DFT results

| Formula | Symmetry | Case | Theory | Remark | Result | experimental value |
|---|---|---|---|---|---|---|
| ZrZn8Ge3Si4P16 | #82 | - | r2SCANh | - | V/N 19.8 Å³/atom | - |
| Pd3Se4 | #227 | - | r2SCAN+rVV10 | - | theoretical density 7.29 g/cm3; signed distance to the hull of all other phases (positive above) 35 meV/atom; cohesion energy 3.77 eV per atom; DOS at E_F 0.45 per eV per atom | - |
| AgScW2O8 | P2/c | - | r2SCAN | - | modulus of elasticity in shear 49 GPa; Young's modulus 131 GPa | - |
| Sm2CoC | #71 | - | r2SCAN | 4f moments left out | maximum local moment m_max 1.11 μB; saturation magnetization 0.00 T; spin polarization ratio at the Fermi energy (absolute value) 0.00 %; energy gain of the FM state over the most stable alternative spin configuration -48 meV per magnetic atom | - |
| La2AuP2O | #12 | (10-1) face | r2SCAN | - | E_surf 0.81 J m⁻² | - |
| antiperovskite Y3SnC | - | - | r2SCAN+rVV10 | - | V/N 23.1 Å³/atom | - |
| TlCuHfSe3 | #63 | - | r2SCAN | - | V/N 23.9 Å³/atom | - |
| BaAg5 | #191 | - | r2SCAN+rVV10 | - | V/N 22.1 Å³/atom | volume 22.42 Å³/atom (diffraction) |
| Ti2CN | #166 | - | r2SCAN | - | theoretical density 5.16 g/cm3; signed distance to the hull of all other phases (positive above) 8 meV/atom; cohesion energy 6.93 eV per atom; DOS at E_F 0.33 per eV per atom | - |
| ilmenite-type MgSnO3 | #148 | - | r2SCAN's bands and phonons, by Fröhlich's formula | - | Fröhlich coupling constant α of the more strongly coupled carrier (r2SCAN phonons) 3.8 | - |
| In2Al4O9 | #165 | Na in an interstitial position | r2SCAN | - | difference in total cell magnetic moment (with minus without one interstitial Na atom) 0.00 μB | - |
| Pd3S4 | #227 | (311) face | RPBE | - | E_surf 0.47 J m⁻² | - |